Computed values

compound; symmetry; case; expt.; method; remark; result
Zn3HgTe4; P-43m; -; -; LDA; -; calculated band gap 0.58 eV
cubic antiperovskite Ca3NSb; -; -; -; HSE06; -; calculated band gap 1.11 eV
BaAu2; P6/mmm; -0.5% biaxial strain in the (10-10) plane; -; PBEsol; -; phonon-limited resistivity at 300 K 19.0 μΩ cm
marcasite-type FeSe2; -; under an applied pressure of 6 GPa; FeSe2 (Pnnm) at ambient pressure: thermal conductivity = 7.96 W/(m K) (polycrystal, 99.7% dense, 300 K, less the electrons' part, laser flash); PBEsol; -; "lowest optical phonon at the zone centre (negative if imaginary) 152.7 cm⁻¹; mean lattice thermal conductivity at 300 K 39.02 W/(m K); mean lattice thermal conductivity at 300 K with a single isotope of each element 46.57 W/(m K)"
PbZnSe2; P-4m2; -; -; PBEsol; -; formation energy -0.39 eV per atom
Mg2Si; Fm-3m; (001) plane strained biaxially by -2.25%, remaining dimensions unchanged; unstrained Mg2Si (Fm-3m): highest zone-centre phonon = 266.9 cm⁻¹ (300 K, infrared-active TO mode); SevenNet-l3i5 (machine-learned potential); without LO-TO splitting; highest zone-center phonon 223 cm⁻¹
ZnSe; -; -; volume = 22.76 Å³/atom (diffraction); PBEsol; -; volume 22.4 Å³ per atom
BN; F-43m; ε_biax = +1% in the (110) plane; unstrained BN (cubic, zincblende, F-43m): density = 3.48 g/cm³ (theoretical density); PBEsol; -; "density 3.449 g/cm³; mean distance to the nearest neighbour 1.566 Å; shortest distance from B to its first shell of neighbours 1.566 Å; longest distance from B to its first shell of neighbours 1.577 Å; strain normal to the (110) plane -0.218 %"
chalcopyrite CuAlTe2; -; -; density = 5.5 g/cm³ (chalcopyrite), a = 5.976, c = 11.8 Å (chalcopyrite, 298 K); PBEsol; -; "density 5.334 g/cm³; mean distance to the nearest neighbour 2.574 Å; lattice constant a 6.001 Å; lattice constant c 11.95 Å; mean distance from Al to its 4 nearest neighbours 2.639 Å"
HgCdS2; P3m1; -; -; PBE; -; volume 26.8 Å³ per atom
rocksalt SrS; Fm-3m; +1.2% [111] uniaxial strain; unstrained SrS (NaCl type, Fm-3m): smallest direct gap = 4.83 eV (single crystal, 2 K, direct gap at X point); HSE06@PBE; -; calculated smallest direct gap 3.978 eV
CoTi2; Fm-3m; -; -; PBE; -; "density of states within about 0.2 eV of the Fermi level 1.008 states/eV per atom; mean Fermi velocity 2.812 10⁵ m/s"
RuRhAl2; P4/mmm; superlattice with 2/2 periodicity; -; revPBE; -; density of states within about 0.4 eV of the Fermi level 0.434 states/eV per atom
sulvanite Cu3NbTe4; P-43m; -; -; PET-OMAD-S (machine-learned potential); -; "shear modulus (Hill average) 17.95 GPa; Young's modulus (Hill average) 45.84 GPa; elastic constant C11 60.05 GPa; elastic constant C12 21.27 GPa; elastic constant C44 17.05 GPa; Poisson's ratio (Hill average) 0.277"
InGaAlP3; P3m1; +1.6% [0001] uniaxial strain; -; PBEsol; -; volume 22.1 Å³ per atom
rhombohedral LaAlO3; R-3c; -; thermal conductivity = 11.5 W/(m K) (295 K, dc heated bar), thermal conductivity = 0.32 W/(cm K), or 32 W/(m K) (single crystal, substrate at superconducting YBCO bolometer operating temperature), thermal conductivity = 9 W/(m K) (295 K); PET-OMat-S (machine-learned potential); -; "mean lattice thermal conductivity at 300 K 6.881 W/(m K); lattice thermal conductivity across the c axis at 300 K 6.211 W/(m K); lattice thermal conductivity along the c axis at 300 K 8.222 W/(m K); mean lattice thermal conductivity at 300 K with a single isotope of each element 6.887 W/(m K)"
Si2N; P4_2/mnm; -; -; PBEsol; without LO-TO splitting; highest zone-center phonon 1193 cm⁻¹
BaB2H2; P-3m1; -; -; MACE-MPA-0 (machine-learned potential); without LO-TO splitting; highest zone-center phonon 2446 cm⁻¹
VWSi; F-43m; -; -; LDA; -; formation energy 0.57 eV per atom
tetragonal SrC2; I4/mmm; +2% [110] uniaxial strain; -; PBE0@PBE; -; calculated smallest direct gap 4.509 eV
3R-WSe2; -; -; WSe2 (P63/mmc): smallest direct gap = 1.69 eV (as the energy of the A exciton, extrapolated to 0 K, by reflectance contrast spectroscopy, on a flake 20 nm thick); rev-vdW-DF2; -; calculated smallest direct gap 1.602 eV
Ga2YN3; I-4m2; -; -; PET-OMAD-S (machine-learned potential); -; volume 13.3 Å³ per atom
hcp Ag; P63/mmc; -; -; r2SCAN; -; density of states within about 0.2 eV of the Fermi level 0.265 states/eV per atom
β-HgS; F-43m; -; volume = 25.05 Å³/atom (diffraction); Stillinger-Weber (force field); -; volume 25.1 Å³ per atom
ZnSiN2; R-3m; +1.6% biaxial strain in the (0001) plane; -; PBEsol; -; strain normal to the (0001) plane -0.639 %
ZnO; -; -; electron mass = 0.27 m_e (hexagonal, 300 K); PBE; -; electron effective mass 0.13 electron masses
Ga2AlSb3; P3m1; -; -; PET-OMAD-S (machine-learned potential); -; "elastic constant C44 24.04 GPa; Poisson's ratio (Hill average) 0.263; Vickers hardness (empirical estimate) 4.116 GPa; longitudinal speed of sound in a polycrystal 4.066 km/s; transverse speed of sound in a polycrystal 2.307 km/s; elastic Debye temperature 249.3 K"
rhombohedral KNbO3; R3m; -0.5% [0001] uniaxial strain; -; HSE06@PBE; -; calculated smallest direct gap 4.796 eV
Al3P2As; P3m1; -; -; PBEsol; -; electron effective mass 0.32 electron masses
Ca3Cd2Hg; P-3m1; -; -; PBEsol; -; volume 26.4 Å³ per atom
HfZrW2N4; I-4m2; -; -; PBEsol; -; density of states within about 0.2 eV of the Fermi level 0.503 states/eV per atom
NaCl-type MgSe; -; -; -; LDA; -; "elastic constant C44 45.52 GPa; Poisson's ratio (Hill average) 0.222; longitudinal speed of sound in a polycrystal 5.505 km/s; transverse speed of sound in a polycrystal 3.290 km/s; elastic Debye temperature 402.0 K"